DFT results

crystal  space group  system  method  remark  result  experimental value
zinc-blende Sn0.5Si0.5  -  (111) in-plane biaxial strain of -3%  PET-MAD-S 1.6+D3(BJ) (machine-learned potential)  without LO-TO splitting  top zone-centre optical mode 362 cm⁻¹  -
η-Hf3N2  -  uniaxially strained by +2% along [0001], zero transverse strain  DFT-PBEsol  -  density of states N(E) averaged over approximately E_F ± 0.2 eV 0.337 states/eV per atom  -
ReO3-type WO3  -  -  DFT-PBEsol  doubtful: it includes the strain energy of another functional's geometry  ΔE relative to P4/nmm 21.65 meV/atom  -
Sr3Si2Sb4  C2/c, No. 15  -  DFT-r2SCAN  -  mean atomic volume 32.9 A^3/atom  -
RbAu5  P6/mmm, No. 191  -  DFT (LDA)  -  mean atomic volume 20.6 A^3/atom  volume 21.30 Å³/atom (diffraction)
AgBiSe2  R-3m  -  DFT-PBEsol  -  mean atomic volume 31.7 A^3/atom  AgBiSe2 (P-3m1): volume 24.80 Å³/atom (diffraction)
ordered Ta0.25Nb0.75N  Pmm2, No. 25  -  DFT-PBE  -  ΔE_f -1.14 eV/atom  -
In2B2AlP5  Cm, No. 8  -  SevenNet-l3i5 (machine-learned potential)  -  Voigt–Reuss–Hill shear modulus 31.63 GPa; Young's modulus (Voigt–Reuss–Hill average) 84.55 GPa  -
LaScS3  Pnma, No. 62  (010) in-plane biaxial strain of -0.75%  DFT-PBEsol  -  hole eff. mass (directional harmonic avg.) 0.422 mₑ; strain energy per atom 1.220 meV/atom; average of the two in-plane principal stresses (tension taken as positive) -1.106 GPa  -
La2FeBiO6  R-3  -  DFT-PBE  not the ground state  hole eff. mass (directional harmonic avg.) 0.910 mₑ  -
GeSi6C  Pm, No. 6  +0.8% uniaxial deformation along [010]  DFT-PBEsol  -  mean atomic volume 17.6 A^3/atom  -
ordered CsCl0.5Br0.5  C2/m, No. 12  (001) in-plane biaxial strain of +1.6%  PET-OMat-S (machine-learned potential)  -  mean atomic volume 48.3 A^3/atom  -